Within PET-MAD-S 1.6 (machine-learned potential), C15 MgZn2 (Fd-3m) is found to have a volume per atom of 16.0 Å³ per atom. In experiments on MgZn2 (P63/mmc), the volume is 16.23 Å³/atom (diffraction).
Within PBEsol, Sn<sub>4</sub>SSe<sub>2</sub>Te (Pmm2) ((001) plane strained biaxially by +1%) is found to have an a-axis lattice constant of 4.251 Å, a lattice constant b of 6.069 Å, a c lattice constant of 8.426 Å, a mass density of 6.054 g/cm3, a mean distance to the closest neighbouring atom of 2.898 Å and a d<sub>min</sub>(Sn–first shell) of 2.799 Å.
TiO2 (P3221) (+1.6% biaxial strain in the (0001) plane, other dimensions held) was studied in GFN1-xTB (tight binding) (remark: without LO-TO splitting), where its maximum zone-center phonon frequency (no LO-TO splitting) equals 805 1/cm. Experiment gives unstrained TiO2 (P42/mnm) a highest zone-centre phonon of 828 cm⁻¹ (300 K, polarised Raman).
Within PBE, AuSbS<sub>2</sub> (P3m1) (external pressure of 2 GPa) is found to have a volume per atom of 25.8 Å³ per atom.